Calculated properties

1. GaNiMgSr [#160]: rVV10 heat of formation -0.24 eV/atom
2. Mo2Ge3 [#139]: PET-OMat-S (machine-learned potential) arithmetic mean of the Voigt and Reuss shear moduli 46.61 GPa, VRH Young's modulus 127.5 GPa, C11 247.0 GPa, C12 134.0 GPa, C13 103.4 GPa, C33 276.4 GPa
3. Pb5S4Te [R-3m]: PET-OMat-S (machine-learned potential) heat of formation -0.51 eV/atom
4. ilmenite-type NbLiO3, +3% shear strain between [1-100] and [11-20]: DFT-PBEsol (remark: without LO-TO splitting) highest Γ-point phonon frequency 774 cm-1; vs experiment: unstrained NbLiO3 (R-3): highest zone-centre phonon = 738 cm⁻¹ (powder, Raman scattering)
5. PtSeO4 [#82]: WC (remark: doubtful: it includes the strain energy of another functional's geometry) heat of formation -0.35 eV/atom
6. ZnMgSi2N4 [#82]: r2SCAN+rVV10 calculated bandgap energy 3.77 eV
7. Sn3P4 [#215]: MACE-MPA-0 (machine-learned potential) arithmetic mean of the Voigt and Reuss shear moduli 24.12 GPa, VRH Young's modulus 60.59 GPa, C11 67.10 GPa, C12 28.57 GPa, C44 28.02 GPa, polycrystalline Poisson's ratio ν (Hill average) 0.256
8. Ru3Ir [#194]: DFT-PBEsol bulk modulus 364 GPa
9. tI16-B2CO: hybrid DFT (HSE06) calculated E_g (direct) 4.955 eV
10. Hg2Cd3S4Te [#44], -1.5% biaxial strain in the (100) plane: PET-MAD-S 1.6 (machine-learned potential) V/N 27.0 Å3/atom
11. Cu8Pt3Ni [#164]: hybrid DFT (HSE06) (remark: without LO-TO splitting) highest Γ-point phonon frequency 241 cm-1
12. CuAl2PS2 [I-4m2]: LAK calculated E_g (direct) 1.704 eV
13. In2Ga2As3Sb [P3m1], +1% biaxial strain in the (0001) plane: hybrid DFT (HSE06) calculated bandgap energy 0.00 eV
14. BiSr3Br3 [#221]: HISS lowest ω_opt(Γ) (< 0 if imaginary) 39.55 cm-1
15. tetragonal ZrO2, +2% uniaxial strain along [001]: MS-B86bl V/N 11.7 Å3/atom; vs experiment: unstrained ZrO2 (P42/nmc): volume = 11.16 Å³/atom (diffraction)
16. RuN2 [Pnnm], at 3 GPa: DFT-PBEsol (remark: without LO-TO splitting) highest Γ-point phonon frequency 1022 cm-1
17. Sc2La2Si2N [#139]: PET-MAD-S 1.6 (machine-learned potential) C44 18.03 GPa, polycrystalline Poisson's ratio ν (Hill average) 0.289, polycrystalline P-wave velocity 4.933 km/s, polycrystalline shear wave velocity 2.685 km/s, Debye characteristic temperature from elastic data 319.8 K
18. InIr2Zr [#225]: DFT (LDA) electronic density of states near the Fermi level (within about 0.2 eV) 0.963 states/eV per atom, average Fermi velocity 3.052 10⁵ m/s
19. Sn2Au2Ba [#139], +1.5% shear strain between [110] and [001]: DFT-PBEsol electronic density of states near the Fermi level (within about 0.2 eV) 0.455 states/eV per atom, E_strain 0.493 meV per atom, σ_shear 0.431 GPa
20. tetragonal GeO2, -2% uniaxial strain along [110]: DFT (r2SCAN) (remark: without LO-TO splitting) highest Γ-point phonon frequency 881 cm-1; vs experiment: unstrained GeO2 (rutile, P42/mnm): highest zone-centre phonon = 870 cm⁻¹ (single crystal, B2g, Raman)
21. CuAl2-type NiTa2, +3% biaxial strain in the (001) plane, other dimensions held: PET-MAD-S 1.6 (machine-learned potential) E_strain 35.59 meV per atom, ⟨σ_∥⟩ (tension positive) 11.48 GPa
22. CdK2GeCl6 [#146]: PET-OMat-S (machine-learned potential) arithmetic mean of the Voigt and Reuss shear moduli 6.06 GPa, VRH Young's modulus 16.82 GPa, C11 42.47 GPa, C12 27.07 GPa, C13 19.52 GPa, C33 25.03 GPa
23. GaAlBeTe3Se [#1]: rSCAN (remark: doubtful: it includes the strain energy of another functional's geometry) heat of formation -0.58 eV/atom
24. half-Heusler MgLiP [#216]: hybrid DFT (HSE06) calculated E_g (direct) 3.330 eV